Simulation summary

compound & symmetry & system & method & remark & result & observed \\
\hline
La2WS6 & R-3 & - & optB88-vdW & doubtful & density of states within about 0.2 eV of the Fermi level 0.139 states/eV per atom & - \\
ZrHfCN & P4/mmm & - & revPBE & - & density of states within about 0.2 eV of the Fermi level 0.231 states/eV per atom; mean Fermi velocity 8.579 10⁵ m/s & - \\
TaVSe$_{5}$ (tantalum vanadium selenide) & I4mm, #107 & - & DFT-LDA & - & density of states within about 0.2 eV of the Fermi level 0.717 states/eV per atom; largest spin moment on one atom 0.000 μB & - \\
Zn3AsSb & Pm-3m & - & vdW-DF-C09 & doubtful & density of states within about 0.2 eV of the Fermi level 0.859 states/eV per atom & - \\
PbSiAs2 & R3m & - & DFT (PBEsol) & - & density of states within about 0.2 eV of the Fermi level 0.456 states/eV per atom; mean Fermi velocity 6.794 10⁵ m/s & - \\
AuPd$_{3}$In$_{4}$ intermetallic & P3m1, #156 & - & DFT (PBE) & - & density of states within about 0.2 eV of the Fermi level 0.412 states/eV per atom & - \\
PdNiGe$_{2}$ (palladium nickel germanide) & P2$_{1}$/m, #11 & (001)-plane biaxial strain: +3% & DFT-LDA & - & density of states within about 0.2 eV of the Fermi level 0.292 states/eV per atom; energy relative to the unstrained cell 14.67 meV/atom; mean in-plane stress, positive in tension 5.438 GPa & - \\
HfSnS$_{4}$ (hafnium tin sulfide) & Cmmm, #65 & under 1 GPa & DFT (PBEsol) & - & density of states within about 0.2 eV of the Fermi level 0.083 states/eV per atom & - \\
AlTaC$_{2}$ (aluminum tantalum carbide) & P3m1, #156 & - & rSCAN & - & density of states within about 0.2 eV of the Fermi level 0.109 states/eV per atom & - \\
CdSnS2 & P4mm & - & DFT-LDA & doubtful & density of states within about 0.2 eV of the Fermi level 0.151 states/eV per atom & - \\
AlB2-type TiB2 & P6/mmm & - & DFT (PBEsol) & - & density of states within about 0.2 eV of the Fermi level 0.124 states/eV per atom; shear modulus (Hill average) 270.6 GPa; Young's modulus (Hill average) 605.2 GPa; elastic constant C11 676.3 GPa; elastic constant C12 68.84 GPa; elastic constant C13 107.3 GPa & shear modulus = 230 GPa (300 K), Young's modulus = 551 GPa (298 K), C11 = 660 GPa (single crystal, dynamic resonance), C12 = 48.98 GPa (single crystal, 300 K), C13 = 93 GPa (single crystal, dynamic resonance) \\
B2 RuTi & Pm-3m & - & DFT (PBEsol) & - & density of states within about 0.2 eV of the Fermi level 0.267 states/eV per atom; mean Fermi velocity 6.651 10⁵ m/s; shear modulus (Hill average) 117.1 GPa; Young's modulus (Hill average) 301.2 GPa; elastic constant C11 451.2 GPa; elastic constant C12 126.4 GPa & - \\
Al1 Ge1 O6 Si1 & P2, #3 & - & DFT-LDA & - & density of states within about 0.2 eV of the Fermi level 0.754 states/eV per atom & - \\
L10 FePt & P4/mmm & - & DFT (PBE) & - & density of states within about 0.2 eV of the Fermi level 0.672 states/eV per atom; mean Fermi velocity 5.023 10⁵ m/s; spin polarisation near the Fermi level -41.09 %; largest spin moment on one atom 2.944 μB; Drude plasma energy (mean over directions) 6.516 eV; Drude plasma energy (in the basal plane) 6.756 eV & ordered moment = 2.8 μB (for Fe, by neutron diffraction, on a bulk sample) \\
Ga2 S2 Te1 & I4/mmm, #139 & at the lattice parameters of In$_{2}$S$_{2}$Te & WC & - & density of states within about 0.2 eV of the Fermi level 0.928 states/eV per atom & - \\
rock salt titanium mononitride & - & (110)-plane biaxial strain: -0.75% & r2SCAN meta-GGA & - & density of states within about 0.2 eV of the Fermi level 0.399 states/eV per atom; mean Fermi velocity 7.475 10⁵ m/s & - \\
ZrTe$_{2}$ (zirconium(IV) telluride) & P$\bar{3}$m1, #164 & at the lattice parameters of IrTe$_{2}$ & r2SCAN+rVV10 & - & density of states within about 0.2 eV of the Fermi level 0.290 states/eV per atom; mean Fermi velocity 4.274 10⁵ m/s & - \\
IrRhCo2 & Cm & -2% uniaxial strain along [010] & optB86b-vdW & - & density of states within about 0.2 eV of the Fermi level 1.456 states/eV per atom; mean Fermi velocity 3.113 10⁵ m/s; spin polarisation near the Fermi level -0.74 %; largest spin moment on one atom 0.994 μB & - \\
S2 Sb2 Te1 & I4/mmm, #139 & - & revTPSS & doubtful & density of states within about 0.2 eV of the Fermi level 0.133 states/eV per atom & - \\
C1 N4 Nb4 Ti1 & C2/m, #12 & +3% uniaxial deformation along [100], cell otherwise fixed & DFT (PBEsol) & - & density of states within about 0.2 eV of the Fermi level 0.433 states/eV per atom; energy relative to the unstrained cell 13.25 meV/atom; uniaxial stress, positive in tension 13.51 GPa & - \\
YLuSbBi & R3m & - & PBEsol+SOC & - & density of states within about 0.2 eV of the Fermi level 0.172 states/eV per atom; mean Fermi velocity 6.941 10⁵ m/s & - \\
Ru2C3 & P63/mmc & - & PW91 & - & density of states within about 0.2 eV of the Fermi level 0.576 states/eV per atom & - \\
TiSi$_{2}$ (titanium disilicide) & Fm$\bar{3}$m, #225 & - & DFT (PBE) & - & density of states within about 0.2 eV of the Fermi level 1.110 states/eV per atom; mean Fermi velocity 3.384 10⁵ m/s; largest spin moment on one atom 0.000 μB & - \\
fluorite hafnium(II) hydride & - & - & DFT (PBEsol) & - & density of states within about 0.2 eV of the Fermi level 0.405 states/eV per atom; mean Fermi velocity 2.845 10⁵ m/s & - \\
WVO$_{4}$ (tungsten vanadium oxide) & Cmmm, #65 & uniaxial [100] strain of -2.4% & DFT (PBE) & - & density of states within about 0.2 eV of the Fermi level 0.466 states/eV per atom; spin polarisation near the Fermi level 67.26 %; largest spin moment on one atom 1.692 μB; energy relative to the unstrained cell 10.32 meV/atom; uniaxial stress, positive in tension -12.30 GPa & - \\
Ba2 Se3 Te3 Ti2 & P$\bar{6}$m2, #187 & under 2 GPa & DFT (PBE) & doubtful & density of states within about 0.2 eV of the Fermi level 0.434 states/eV per atom & - \\
K$_{2}$InGaCl$_{6}$ (potassium indium gallium chloride) & Fm$\bar{3}$m, #225 & at the lattice parameters of K$_{2}$AuGaCl$_{6}$ & DFT (PBEsol) & doubtful & density of states within about 0.2 eV of the Fermi level 0.049 states/eV per atom & - \\
SrLi$_{3}$AuSb$_{2}$ (strontium lithium gold antimonide) & R3m, #160 & - & DFT-LDA & - & density of states within about 0.2 eV of the Fermi level 0.073 states/eV per atom & - \\
Fe$_{4}$Co$_{3}$Ni intermetallic & Cmmm, #65 & - & r2SCAN meta-GGA & - & density of states within about 0.2 eV of the Fermi level 0.761 states/eV per atom; spin polarisation near the Fermi level -65.50 %; largest spin moment on one atom 3.059 μB & - \\
NiAuZn$_{2}$Ge$_{2}$ (nickel gold zinc germanide) & R3m, #160 & - & DFT (PBEsol) & - & density of states within about 0.2 eV of the Fermi level 0.370 states/eV per atom & - \\
B4 C4 Ca1 Mn1 & P4/m, #83 & - & DFT (PBEsol) & - & density of states within about 0.2 eV of the Fermi level 0.117 states/eV per atom; spin polarisation near the Fermi level -3.92 %; largest spin moment on one atom 4.127 μB & - \\
C1 N4 Nb5 & R$\bar{3}$m, #166 & under 9 GPa & revTPSS & - & density of states within about 0.2 eV of the Fermi level 0.404 states/eV per atom & - \\